| formula | symmetry | system | measured | functional | remark | result |
|---|---|---|---|---|---|---|
| In4P3As | R3m | - | - | GGA-PBEsol | - | lattice constant a 4.194 Å; lattice constant c 41.10 Å; density 4.990 g/cm³; mean distance to the nearest neighbour 2.555 Å |
| ScInO3 | #221 | - | - | HSE | - | theoretical band gap 0.0 eV |
| CdZnW2O8 | #3 | +0.8% uniaxial strain along [001] | - | GGA-PBE | - | energy relative to the unstrained cell 0.356 meV/atom; uniaxial stress, positive in tension 1.232 GPa |
| PbSnSTe | #25 | - | - | DFT-LDA | - | lowest optical phonon at the zone centre (negative if imaginary) -33.18 cm⁻¹ |
| BiSbS3 | #12 | - | - | HSEsol | - | theoretical band gap 1.0 eV |
| rock-salt magnesium oxide | - | - | - | DFT-LDA | - | highest zone-centre vibration of the computed cell 573.2 cm⁻¹ |
| H4MgZnO4 | C2/m | - | - | PBE+D3(BJ) | - | lowest optical phonon at the zone centre (negative if imaginary) 146.1 cm⁻¹; mean electronic relative permittivity 3.000; long-wavelength refractive index (mean over directions) 1.732 |
| V4Co2C | #227 | - | - | GGA-PBE | - | energy of formation -0.3 eV per atom |
| Sn2CGe | #6 | - | - | GGA-PBEsol | - | mean distance from the Sn site to its first shell of neighbours 2.796 Å |
| PdFe2Co | #156 | - | - | MACE-MPA-0 (machine-learned potential) | - | energy of formation 0.1 eV per atom |
| Na2Hg2CS | #187 | - | - | DFT-LDA | - | volume 20 Å³ per atom |
| ZrHfO4 | #115 | at 9 GPa | - | DFT-LDA | - | mean electron mass 0.78 electron masses |
| InB5N4P2 | Amm2 | at 4.5 GPa | - | PBE+D3(BJ) | - | theoretical band gap 0.0 eV |
| Ag | Im-3m | - | Ag (Fm-3m): volume 17.06 Å³/atom (diffraction) | PBE+D3(BJ)-ATM+SOC | - | volume 17 Å³ per atom |
| InAgO | #216 | on the lattice of NaAgO | - | rSCAN | - | theoretical band gap 0.0 eV |
| SnGe3Te4 | #6 | +3% biaxial strain in the (001) plane | - | rev-vdW-DF2 | - | longest distance from Te to its first shell of neighbours 3.480 Å; strain normal to the (001) plane -1.123 % |
| Mg3Zn2O5 | C2/m | +3% uniaxial strain along [001] | - | SevenNet-l3i5 (machine-learned potential) | - | energy relative to the unstrained cell 6.786 meV/atom; uniaxial stress, positive in tension 7.506 GPa |
| hexagonal close-packed platinum | - | - | Pt (Fm-3m): volume 15.09 Å³/atom (diffraction) | GGA-PBE | - | volume 16 Å³ per atom |
| high-temperature clinoenstatite (MgSiO3) | C2/c | - | - | GGA-PBE | - | shortest distance from O to its first shell of neighbours 1.608 Å; longest distance from O to its first shell of neighbours 1.682 Å |
| Pb3HgSeTe3 | #160 | - | - | PET-OMat-S (machine-learned potential) | without LO-TO splitting | top optical phonon 138 cm⁻¹ |
| LaLuAl2O6 | #155 | - | - | GGA-PBE | - | theoretical band gap 5.0 eV |
| MnAu2 | #139 | - | - | GGA-PBE | doubtful | mean Fermi velocity 7.847 10⁵ m/s |
| PtPdGe2 | #4 | - | - | GGA-PBEsol | - | mean distance from the Pt site to its 13 nearest neighbours 2.888 Å |
| HfTiGe2 | Cmmm | +3% uniaxial strain along [010], other dimensions held | - | GGA-PBE | - | density of states within about 0.2 eV of the Fermi level 0.517 states/eV per atom; energy relative to the unstrained cell 5.266 meV/atom; uniaxial stress, positive in tension 3.445 GPa |
| B1 titanium carbide | - | - | - | SCAN | - | density of states within about 0.2 eV of the Fermi level 0.129 states/eV per atom; Drude plasma energy (mean over directions) 3.846 eV; resistivity times mean free path, ρλ (mean over directions) 23.15 10⁻¹⁶ Ω m² |
| Sr2HfSnO6 | #87 | +2% uniaxial strain along [110] | - | SevenNet-0+D3(BJ) (machine-learned potential) | without LO-TO splitting | top optical phonon 767 cm⁻¹ |
| Cd5MgS3Se3 | #156 | - | - | GGA-PBEsol | - | density 4.891 g/cm³; mean distance to the nearest neighbour 2.543 Å; lattice constant a 4.192 Å; lattice constant c 20.51 Å; mean distance from the Mg site to its 4 nearest neighbours 2.532 Å |
| Cu2AlGaO4 | #164 | -2% biaxial strain in the (0001) plane | - | TPSS | - | mean electron mass 0.53 electron masses |
| Ag2Pd7Sn3 | #156 | on the lattice of Ag2Cu7Sn3 | - | GGA-PBEsol | - | mean distance to the nearest neighbour 2.654 Å; mean distance from the Pd site to its first shell of neighbours 2.829 Å |
| Li6CS | P-6m2 | +1.5% biaxial strain in the (0001) plane | - | GGA-PBEsol | doubtful | lattice constant a 4.030 Å; lattice constant c 7.161 Å; mean distance to the nearest neighbour 2.181 Å; shortest distance from C to its first shell of neighbours 2.068 Å; longest distance from C to its first shell of neighbours 2.559 Å |
| In2AlGaO6 | R3 | - | - | GGA-PBE | - | mean electron mass 0.22 electron masses |
| Sc5In2N7 | #12 | -2.25% biaxial strain in the (001) plane | - | r²SCAN | - | lattice constant a 13.74 Å; lattice constant b 3.159 Å; lattice constant c 7.912 Å; density 5.726 g/cm³; mean distance to the nearest neighbour 2.215 Å; shortest distance from N to its first shell of neighbours 2.205 Å |